At the DFT (r2SCAN) level, AgAuNi4Sn4 (Pm) shows a density of states within about 0.4 eV of the Fermi level of 0.353 states/eV per atom. At the DFT (r2SCAN) level, a neutral iron vacancy defect in FeCoNi (P3m1) (supercell of 27 atoms) shows a density of states within about 0.4 eV of the Fermi level of 0.938 states/eV per atom, a spin polarisation near the Fermi level of -71.85 %, a net spin moment of the cell of 46.05 μB and a largest spin moment on one atom of 2.939 μB. According to DFT-PBEsol, a two-dimensional (2D) nanosheet of BiInSe2Te (R3m) (1 ML) (remark: doubtful) has an ionization potential of 5.71 eV. According to PW91, a (0 1 0)-oriented GeSe2 surface (Fdd2) (film thickness 10.1 Å) (remark: doubtful: it includes the strain energy of another functional's geometry) has a surface energy of 0.20 J/m². According to DFT (r2SCAN), In substituting for Cd in Mg2CdZnO4 (Amm2) (1 in 4) has a calculated widest gap near the Fermi level of 1.912 eV and a calculated gap between filled and empty levels of 0.000 eV. At the PET-OMAD-S (machine-learned potential) level, ordered Si3.5Ge1.5C2 (Imm2) shows a shear modulus (Hill average) of 81.74 GPa, a Young's modulus (Hill average) of 203.5 GPa, a Poisson's ratio (Hill average) of 0.245 and a Vickers hardness (empirical estimate) of 12.34 GPa. At the DFT-PBE level, Li3Bi (Immm) shows a volume of 19.5 Å³ per atom. According to DFT-PBEsol, In5GaAs2PSb3 (Pm) has a volume of 29.9 Å³ per atom. At the DFT (LDA) level, a (11-20)-oriented InGaAlP3 surface (P3m1) (film thickness 4.0 Å) (remark: doubtful: it includes the strain energy of another functional's geometry) shows a surface energy of 0.75 J/m². According to PW91, Ti3F6Br2Cl4 (C2/m) (remark: doubtful: it includes the strain energy of another functional's geometry) has an energy of mixing from TiF2Cl2 and TiF2Br2 in the Cmmm structure of -0.027 meV/atom. At the GFN1-xTB (tight binding) level, wurtzite AlAs shows a volume of 21.7 Å³ per atom. Measurements on AlAs (F-43m) find a volume of 22.67 Å³/atom (diffraction). According to DFT-PBEsol, a neutral H interstitial in CuPt-ordered In2PAs (R3m) (28-atom cell, from the pure elements) (remark: doubtful) has a defect formation energy of 1.03 eV.